When KAgF2 (P63/mmc) is calculated with DD-PBE0, the calculated energy band gap is 5.9 eV. When K2CaIBr3 (Cm) is calculated with optB86b-vdW, the calculated energy band gap is 3.5 eV. We ran HSE06 on HInO2 (R3m) and found that its calculated energy band gap is 3.9 eV. When HInO2 (Pmn21) is measured, the optical gap is 3.7 eV (at an unstated temperature, by diffuse reflectance, on a powder). When BaMg2As2 (P-3m1) (on the lattice of BaMg2P2) is calculated with HSE06, the calculated energy band gap is 1.6 eV. When ScZn2SbO6 (R3) (+1.2% uniaxial strain along [0001]) is calculated with DD-RSH-CAM, the calculated energy band gap is 5.9 eV. When BaTeBr (Immm) is calculated with HSE03, the calculated energy band gap is 0.9 eV. We ran optB86b-vdW on Ir5RhSi4 (C2/m) (under biaxial strain of +3.6% in the (001) plane) and found that its calculated energy band gap is 0.0 eV. When löllingite (iron diarsenide) (8 GPa) is calculated with TM, the calculated energy band gap is 0.4 eV. As measured, FeAs2 (Pnnm) at ambient pressure has a band gap of 0.22 eV. When Mg3Zn3S2Se4 (Cm) is calculated with HSE06, the calculated energy band gap is 3.0 eV. We ran HSE06 on TiV3 (P4/nmm) and found that its calculated energy band gap is 0.0 eV. We ran optB86b-vdW on PtCoSi (P4/nmm) and found that its calculated energy band gap is 0.0 eV. We ran HSE06 on SrCaAgSb (F-43m) and found that its calculated energy band gap is 0.2 eV. When ordered Mg0.2Cd0.4Zn0.4Te (R3m) is calculated with HSE06, the calculated energy band gap is 1.7 eV. We ran HSE06 on MnCo2AgN (P4/mmm) and found that its calculated energy band gap is 0.0 eV. When LaHfBiO6 (P312) is calculated with HSE06, the calculated energy band gap is 3.6 eV. When MgGeF6 (magnesium hexafluorogermanate) (Fm-3m) is calculated with evGW@r2SCAN, the calculated energy band gap is 12.5 eV. We ran LDA on Pt2InF8 (C2/m) (+1% biaxial strain in the (010) plane) and found that its calculated energy band gap is 0.0 eV. We ran HSE06 on KLi2BP2 (I4/mmm) and found that its calculated energy band gap is 2.2 eV. When RbHO (Cmc21) is calculated with SOGGA11-X, the calculated energy band gap is 7.1 eV. We ran HSE06+D3 on LaFClI (R3m) (-1.5% biaxial strain in the (0001) plane) and found that its calculated energy band gap is 4.1 eV. When Mg2SnS3O (Cm) (sheared by +1.8% between the [001] and [010] axes) is calculated with MS1, the calculated energy band gap is 0.9 eV. We ran HSE06 on wurtzite zinc telluride (+0.75% [11-20] uniaxial strain) and found that its calculated energy band gap is 2.2 eV. As measured, ZnTe (P63mc) has a band gap of 2.3 eV (nanostructure, micro-photoluminescence of single nanowires at room temperature). We ran HSE06 on ZnAl2Se2S2 (P2) and found that its calculated energy band gap is 3.4 eV. We ran DD-PBE0 on Ca3GeO5 (P-43m) (using the Sr3GeO5 cell parameters) and found that its calculated energy band gap is 4.8 eV. When K2TaRuO6 (Fm-3m) is calculated with BLYP (remark: not the ground state), the calculated energy band gap is 0.0 eV. When L12 TiIr3 (Pm-3m) ((001) in-plane biaxial strain of +2%, no out-of-plane cell relaxation) is calculated with LDA, the calculated energy band gap is 0.0 eV. We ran r2SCAN on NiB4 (R-3m) and found that its calculated energy band gap is 0.0 eV. We ran PBEsol on In2AlAs3 (Imm2) (using the In2AlP3 cell parameters) and found that its calculated energy band gap is 0.9 eV. We ran r2SCAN+D3(BJ) on ordered CdS0.625Te0.375 (P3m1) and found that its calculated energy band gap is 0.2 eV. We ran HSE06 on Zn3InAlSe5S (R3) and found that its calculated energy band gap is 2.4 eV. When TiCuPtAl (F-43m) is calculated with PBEsol, the calculated energy band gap is 0.0 eV. When GaPOS3 (P1) is calculated with HSE06, the calculated energy band gap is 4.2 eV.